First-principles data

TlFeS2 (C2/m) / HSE06 (remark: not the ground state; doubtful: it relaxed to a cell whose proportions differ from the given one's by over 8%) / volume 24.3 Å^3/atom [experiment: volume = 23.69 Å³/atom (diffraction)]
orthorhombic zinc metatitanate (ZnTiO3) (Cmc21, #36), +3% strain applied along the [010] axis / PBEsol (remark: without LO-TO splitting) / ω_max(Γ) 752 1/cm
orthorhombic Pd2 Zr1 (Fmmm, #69) / PBEsol / volume 16.7 Å^3/atom
cubic tungsten triselenide (WSe3) (Im-3, #204) / PET-OMAD-S (machine-learned potential) / volume 21.9 Å^3/atom
orthorhombic ordered AlP0.5As0.5 (Pmc21, #26) / mBEEF / volume 21.6 Å^3/atom
tetragonal Nb3 Pd2 (I4/mmm, #139) / HSE06 / volume 16.4 Å^3/atom
orthorhombic barium titanate / r2SCAN / volume 13.0 Å^3/atom [experiment: volume = 12.87 Å³/atom (diffraction)]
monoclinic Ge2 Mg2 P3 Sb1 (C2, #5) / PBEsol / calculated lowest direct band-gap energy E_dir 0.876 eV
AgZnPO4 (I-4) / r2SCAN / unit cell dimension a 5.141 Å / c-axis lattice parameter 7.513 Å / D_calc 4.487 g/cc / mean nearest-neighbour (NN) spacing 1.720 Å / shortest Zn–neighbor distance in the first coordination shell 1.945 Å / longest Zn bond length in the first coordination shell 1.945 Å
hcp rhodium / LDA / bulk modulus 317 GPa [experiment: Rh (Fm-3m): bulk modulus = 264.78 GPa (298 K)]
La4Ti3O12 (R-3), +2.25% biaxial strain in the (0001) plane / r2SCAN / static εr 121.8
orthorhombic Br1 F3 Sn2 (Cmcm, #63) / r2SCAN (remark: without LO-TO splitting) / ω_max(Γ) 418 1/cm
Ti2TaMo3 (P3m1) / MACE-MPA-0 (machine-learned potential) / G_VRH 57.40 GPa / E_VRH 156.9 GPa / C11 276.8 GPa / C12 161.5 GPa / C13 165.1 GPa / C33 237.9 GPa
tetragonal Al1 Ge1 Ta4 (I422, #97) / rSCAN / heat of formation -0.30 eV/atom
tetragonal Ca1 Ge1 Ni1 (P4/nmm, #129) / r2SCAN / lowest optical-branch frequency at the BZ center (negative for an imaginary mode) 74.96 1/cm
tetragonal rubidium tellurate (Rb2TeO4) (I4/mmm, #139) / SevenNet-l3i5 (machine-learned potential) (remark: without LO-TO splitting) / ω_max(Γ) 674 1/cm
rhombohedral Al6 As4 Ga1 P3 (R3m, #160) / HSE06 / calculated VBM–CBM gap 1.84 eV
monoclinic Lu4 S4 Se1 Te1 (C2/m, #12) / MACE-MPA-0+D3(BJ) (machine-learned potential) / elastic Debye temperature θD 240.3 K
Ag3NbS3Se (R3m) / LDA / calculated VBM–CBM gap 1.55 eV
PtNi3O6 (R3), +3% biaxial strain in the (0001) plane / r2SCAN / unit cell dimension a 5.141 Å / c-axis lattice parameter 13.06 Å / D_calc 7.783 g/cc / mean nearest-neighbour (NN) spacing 1.948 Å / shortest O–neighbor distance in the first coordination shell 1.922 Å / longest O bond length in the first coordination shell 2.185 Å
Nb2PtAu (P4/mmm) / rSCAN / volume 16.7 Å^3/atom
Ba2TeCl2 (P-3m1) / WC / bulk modulus 33 GPa
monoclinic Na2 S4 Sn1 Zr1 (P2/m, #10), at the lattice parameters of Na2SnZrSe4 / r²SCAN0 / calculated VBM–CBM gap 1.64 eV
tetragonal ordered Sn0.5Ge0.5O (P4mm, #99), under biaxial strain of -1.5% in the (001) plane / LDA / strain energy per atom 4.835 meV per atom / ⟨σ∥⟩ (tension positive) -3.621 GPa
tetragonal La1 O1 S1 (I4/mmm, #139) / r2SCAN / volume 20.5 Å^3/atom [experiment: La1 O1 S1 (Cmce): volume = 19.43 Å³/atom (diffraction)]
Zr3C2As (P63/mmc) / PET-OMat-S (machine-learned potential) / heat of formation -1.01 eV/atom
orthorhombic Au1 Ni1 Sr1 Zn2 (Cmcm, #63) / HSEsol (remark: doubtful) / E_mix (ref. SrAu2Zn2 and SrNi2Zn2, both I4/mmm) -14.40 meV per atom
tetragonal As1 Fr1 Na2 S4 (I-42m, #121), under biaxial strain of +2.25% in the (100) plane / PBEsol / strain energy per atom 3.106 meV per atom / ⟨σ∥⟩ (tension positive) 0.751 GPa
orthorhombic Ca3 O4 Zn1 (Cmmm, #65), -1.6% strain applied along the [001] axis / optB88-vdW / strain energy per atom 1.790 meV per atom / uniaxial stress (tension positive) -2.801 GPa
Ca3AgMg2 (P4/mmm), on the lattice of Ca3AgIn2 / PBEsol / calculated VBM–CBM gap 0.00 eV
CaZnPN (P4/nmm) / LDA / near-Fermi-level density of states (DOS, window half-width ≈ 0.2 eV) 0.176 states/eV per atom
half-Heusler YPdSb (F-43m, #216) / optB86b-vdW / volume 23.5 Å^3/atom